DFT results

With rVV10, we obtain for ordered GeS$_{0.5}$Se$_{0.5}$ (#31) an a of 3.829 Å, a unit-cell parameter b of 11.01 Å and a c-axis lattice parameter of 4.496 Å.
Calculations on a neutral Si-on-Sn antisite defect in C1 Ge3 Si3 Sn1 (#25) (32-atom cell, chemical potentials of the pure elements) with PET-OMat-S (machine-learned potential) yield a defect formation enthalpy ΔH$_{f}$ of -0.52 eV.
With DFT (PBE), we obtain for the (001) surface of rock-salt ScN (Fm-3m) (18.0 Å film) a work function Φ of 3.24 eV.
With DFT (PBEsol), we obtain for a neutral Bi-on-Te antisite (next to 3 Bi) in a sheet of Bi4Sb2Te9 (30-atom cell) (remark: doubtful) a work function Φ of 5.17 eV.
Calculations on Ag incorporated on the Cu sublattice in copper selenide (CuSe$_{2}$) (#58) (1/8 substitution) with PET-MAD-S 1.6 (machine-learned potential) yield a ΔE$_{sub}$ of 0.21 eV.
With rev-vdW-DF2, we obtain for a neutral W-on-Se antisite defect (site 1 of 3) in S1 Se3 Ta1 W1 (#156) (24-atom cell, chemical potentials of the pure elements) a defect formation enthalpy ΔH$_{f}$ of 4.97 eV.
Calculations on a two-dimensional structure of Hf3 S2 Se2 Te2 (#12) (1 monolayer) with rev-vdW-DF2 (remark: doubtful: it includes the strain energy of another functional's geometry) yield a formation energy from the elements of -1.21 eV atom⁻¹.
With DFT-LDA, we obtain for manganese cobalt iridium germanide (Mn$_{3}$Co$_{2}$IrGe$_{6}$) (#65) a net magnetization of 0.39 Bohr magnetons per atom.
Calculations on Bi incorporated on the Zr sublattice in ordered Zr$_{0.25}$Ti$_{0.75}$N (#65) (1/4 substitution) with DFT (PBE) yield an a of 6.205 Å, a unit-cell parameter b of 8.753 Å, a c-axis lattice parameter of 3.106 Å, a ⟨d⟩ from the doped site to its 6 NNs of 2.336 Å and a ΔV$_{atom}$/V$_{atom}$ of 2.788 %.
With DFT (PBEsol), we obtain for Bi substituting for Sn in Ba2TiSnO6 (P4mm) (1 in 4) an a of 5.755 Å, a c-axis lattice parameter of 4.182 Å, a ⟨d⟩ from the doped site to its 6 NNs of 2.178 Å and a ΔV$_{atom}$/V$_{atom}$ of 2.468 %.
With DFT (PBE), we obtain for ordered Sn$_{0.5}$Ge$_{0.25}$Si$_{0.25}$ (#156) an electronic DOS in a window of about ±0.4 eV centered on the Fermi energy of 0.259 states/eV per atom.
In the lab, bulk PbSeO3 (P21/m) shows a band gap of 3.17 eV. With DFT-LDA, we obtain for a two-dimensional structure of molybdomenite (PbSeO$_{3}$) (2 monolayers) a computed direct band gap of 3.080 eV.
Calculations on a Cd2 I1 P3(001) slab (#15) (7.4 Å thin film) with r2SCAN meta-GGA (remark: doubtful: a missing or small moment may come from starting with too little spin, or none) yield an E$_{vac}$ − E$_{CBM}$ of 4.67 eV.
Calculations on PdNi intermetallic (#166) with DFT-LDA yield an electronic DOS in a window of about ±0.2 eV centered on the Fermi energy of 1.761 states/eV per atom, an average v$_{F}$ of 2.678 10⁵ m/s, a spin polarization P close to the Fermi level of -73.99 % and a maximum local spin moment of 0.790 μB.
Calculations on Cl incorporated on the O sublattice (site 1 of 3) in tantalum oxide (Ta$_{2}$O$_{5}$) (#55) (1/20 substitution) with MACE-MPA-0 (machine-learned potential) (remark: doubtful: it relaxed to a cell whose proportions differ from the given one's by over 8%) yield a ΔE$_{sub}$ of 2.09 eV.
Calculations on ordered Sc$_{0.5}$Al$_{0.5}$N (#33) with PBE0 yield a computed widest DOS gap near the Fermi level E$_{F}$ of 5.066 eV and a computed energy of the lowest unoccupied state relative to the highest occupied state of 5.066 eV.
With DFT (PBEsol), we obtain for Hg incorporated on the Al sublattice (next to 6 Al, 2 Cu and 4 Mo) in Mo$_{2}$CuAl$_{5}$ intermetallic (#123) (5% Hg doping) an electronic DOS in a window of about ±0.4 eV centered on the Fermi energy of 0.219 states/eV per atom.
Calculations on a (001)-oriented surface of molybdenum iron boride (MoFe$_{2}$B$_{4}$) (#71) (12.6 Å thin film) with DFT (PBE) yield a computed E$_{gap}$ of 0.00 eV.
With PBE+D3(BJ), we obtain for a two-dimensional structure of In1 Sb1 Se1 Te2 (#160) (3 monolayers) a cleavage energy E$_{cl}$ of 0.50 J/m2.
As measured, CaAg (Cmcm) has a volume of 27.22 Å³/atom (diffraction). With r2SCAN meta-GGA, we obtain for CaAg intermetallic (#123) a volume per atom of 25.1 A^3/atom.
With DFT-LDA, we obtain for YTaSe2S4 (Pm) (remark: doubtful: it includes the strain energy of another functional's geometry) an enthalpy of mixing ΔH$_{mix}$ from the Pm end members YTaS$_{6}$ and YTaSe$_{6}$ of 13.95 meV/atom.
Calculations on the (10-10) surface of Sr2MgH6 (P-3m1) (18.7 Å film) with DFT (PBE) yield an E$_{vac}$ − E$_{CBM}$ of 1.14 eV.
Calculations on a (110)-oriented surface of Mn$_{2}$CoAu intermetallic (#123) (6.3 Å thin film) with DFT (PBE) (remark: not the ground state) yield a work function Φ of 4.49 eV.
With DFT (PBEsol), we obtain for a (110)-oriented surface of Fe$_{2}$CoNi intermetallic (#123) (6.1 Å thin film) (remark: doubtful: the cell's symmetry or starting geometry may have kept it from a lower structure) a work function Φ of 4.95 eV.
When bulk Na (bcc, Im-3m) is measured, the band gap is 0 eV (a metal, no gap). Calculations on a Na(0001) slab (#194) (15.5 Å thin film) with RPBE yield a computed E$_{gap}$ of 0.00 eV.
Calculations on Mn$_{2}$PtNi intermetallic (#47) with DFT-LDA (remark: doubtful) yield a volume per atom of 11.4 A^3/atom.
Calculations on Al1 Ga1 In2 P4 Sn8 (#187) with LAK yield an electronic DOS in a window of about ±0.4 eV centered on the Fermi energy of 0.400 states/eV per atom.
With DFT (PBEsol), we obtain for a (100)-oriented surface of CoCu intermetallic (#12) (4.0 Å thin film) an E$_{surf}$ of 2.02 J/m2.
With DFT (PBE), we obtain for the (110) surface of TiGeSi (F222) (4.3 Å film) a work function Φ of 3.81 eV.
With HSE06@PBE, we obtain for rubidium silver hafnium telluride (RbAgHfTe$_{3}$) (#11) a computed direct band gap of 0.884 eV.
With DFT (PBEsol), we obtain for neutral interstitial Ta in barium tantalum oxide (BaTa$_{3}$O$_{6}$) (#8) (30-atom cell, chemical potentials of the pure elements) a defect formation enthalpy ΔH$_{f}$ of 3.85 eV.
With DFT (PBEsol), we obtain for a (001)-cut slab of magnesium iron oxide (MgFe$_{2}$O$_{3}$) (ca. 13 Å thick, outermost iron exchanged for manganese) a computed E$_{gap}$ of 0.00 eV.